Q: What does r²SCAN+rVV10 shifted to the HSE06 gap give for DySbI6 in C2?
A: The refractive index at 589 nm (perpendicular to the ab plane) is 2.57, the refractive index at 589 nm (along b) is 2.68 and the refractive index at 589 nm (along a) is 2.68.

Q: What does r²SCAN give for CaLa2Au3 intermetallic in Cmmm?
A: The interband ε2 (0.5 eV) is 61, the interband ε2 (0.75 eV) is 40, the interband ε2 (1 eV) is 26, the interband ε2 (1.25 eV) is 17, the interband ε2 (1.5 eV) is 13 and the interband ε2 (2 eV) is 13.

Q: What does r²SCAN give for Zn11Ga17Al in Cm?
A: The states at the Fermi level per eV per atom of its element (Zn 3d) is 0.012, the states at the Fermi level per eV per atom of its element (Ga 4s) is 0.10, the states at the Fermi level per eV per atom of its element (Ga 4p) is 0.29 and the states at the Fermi level per eV per atom of its element (Al 3p) is 0.20.

Q: What does r²SCAN give for TaNi2Au intermetallic in I-4m2?
A: The unscreened plasma energy of free electrons is 3.67 eV, the least unscreened plasma energy over polarisations is 2.10 eV, the lowest plasmon is 13.58 eV, the sunlight absorbed by an opaque piece is 46 %, the daylight through a 10 nm film is 14 % and the width of hyperbolic range is 0.00 eV.

Q: What does r²SCAN give for LaCoRhAs2 in P4/nmm?
A: The volume is 17.3 Å³ per atom.

Task: estimate the r²SCAN+rVV10 result for Sc3Te2Se2 in C2/m.
Answer: electrons per atom (filled shells, Sc 3d) 1.8, band centre from the Fermi level (filled shells, Sc 3d) -3.49 eV, electrons per atom (filled shells, Te 5s) 1.7, band centre from the Fermi level (filled shells, Te 5s) -12.22 eV, electrons per atom (filled shells, Te 5p) 4.7 and band centre from the Fermi level (filled shells, Te 5p) -3.78 eV

Task: estimate the r²SCAN result for the manganese palladium antimonide MnPd4Sb in C2/m.
Answer: plasma frequency 4.99 eV, rms Fermi velocity 5.85 ×10⁵ m/s, resistivity times mean free path 12.5 ×10⁻¹⁶ Ω m², lowest plasma frequency 4.31 eV, highest plasma frequency 5.36 eV and resistivity times mean free path along best axis 11.1 ×10⁻¹⁶ Ω m²

Task: estimate the r²SCAN result for HfZr2Ni3PdAs4 in Pm.
Answer: electrons per atom (filled shells, Hf 5d) 3.1, band centre from the Fermi level (filled shells, Hf 5d) -3.23 eV, electrons per atom (filled shells, Zr 4d) 3.2, band centre from the Fermi level (filled shells, Zr 4d) -3.00 eV, electrons per atom (filled shells, Ni 3d) 8.9 and band centre from the Fermi level (filled shells, Ni 3d) -2.17 eV

Q: What does r²SCAN give for Ni8Rh6Pt intermetallic in P-1?
A: The formation energy is 0.00 eV per atom.

Q: What does r²SCAN give for the lanthanum manganese nickel germanide La2MnNi3Ge4 in P-4m2?
A: The bulk modulus is 108 GPa.

Q: What does r²SCAN+rVV10 give for C7H10N2O5 in P21?
A: The volume is 8.1 Å³ per atom.
Experimentally, it has a volume of 8.48 Å³/atom (110 K, diffraction).

Task: estimate the r²SCAN result for Co3Al4 in R-3m.
Answer: states at the Fermi level 0.66 per eV per atom

Task: estimate the r²SCAN result for VMnRu2 intermetallic in P4/mmm.
Answer: plasma frequency 3.03 eV, rms Fermi velocity 2.84 ×10⁵ m/s, resistivity times mean free path 17.5 ×10⁻¹⁶ Ω m², lowest plasma frequency 2.89 eV, highest plasma frequency 3.10 eV and resistivity times mean free path along best axis 16.6 ×10⁻¹⁶ Ω m²

Q: What does r²SCAN+rVV10 give for the indium gallium protactinium bromide InGa2PaBr8 in P2/m?
A: The effective density of valence states at 300 K is 8.2e+19 per cm³ and the distance to the next valence band is 0.06 eV.

Q: What does r²SCAN shifted to the HSE06 gap give for the potassium actinium tin oxide KAcSnO4 in I4mm?
A: The refractive index at 589 nm (across c) is 1.93 and the refractive index at 589 nm (along c) is 1.96.

Q: What does r²SCAN+rVV10 shifted to the HSE06 gap give for the sodium promethium terbium telluride Na4PmTb3Te8 in R-3m?
A: The refractive index at 589 nm (across c) is 3.12 and the refractive index at 589 nm (along c) is 2.78.